formula; space group; case; theory; remark; result; observed
WOCl₄; I4, #79; -; r²SCAN0; the highest polar mode's; long-wavelength transverse optical (TO) phonon frequency 903 cm^-1; -
Ca₂ZnSi₂O₇; P4̄2₁m, #113; -; LDA; -; calculated band-gap energy 4.2 eV; -
ScF3; Pm-3m; -; LDA; of the electrons alone, at long wavelengths; "index of refraction 1.51; birefringence Δn 0.000"; refractive index = 1.401 (at 589 nm, only one index listed)
orthorhombic CaCl2; Pnnm; -; r²SCAN-L; -; atomic volume 28 Å3/atom; volume = 28.09 Å³/atom (diffraction)
CeRu₂Si₂ (cerium ruthenium silicide); I4/mmm, #139; -; HSEsol; -; atomic volume 17 Å3/atom; volume = 17.15 Å³/atom (diffraction)
C15 TaV₂; Fd3̄m, #227; -; HSE06+D3; -; lattice constant a 6.962 Å; a = 7.16 Å (MgCu2 type, neutron diffraction)
TiOBr; Pmmn; -; HSE06+D3; -; enthalpy of formation -2.4 eV atom⁻¹; -
hexagonal PtPb; -; -; HSEsol; -; atomic volume 21 Å3/atom; volume = 21.49 Å³/atom (diffraction)
intermetallic TiCoSn; F4̄3m, #216; -; r²SCAN+D3; -; atomic volume 17 Å3/atom; volume = 17.97 Å³/atom (diffraction)
RbTbSe2; R-3m; -; r²SCAN+rVV10; -; "lattice constant a 4.207 Å; c-axis length 23.691 Å"; a = 4.22, c = 23.631 Å (153 K, diffraction)
NbBr₅ (niobium bromide); P1̄, #2; geometry from r2SCAN plus rVV10 nonlocal correlation; G0W0 and the Bethe-Salpeter equation, for the lowest exciton, which may be dark or indirect; estimated for the indirect exciton, with the direct one at 2.09 eV; calculated optical band gap 2.01 eV; NbBr5 (phase not stated): band gap = 2.0 eV
OsSb2; Pnnm; -; PBE; -; "lattice constant a 6.014 Å; cell parameter along the b axis 6.764 Å; c-axis length 3.255 Å"; a = 5.912, b = 6.653, c = 3.196 Å (diffraction, on the paper's own axes)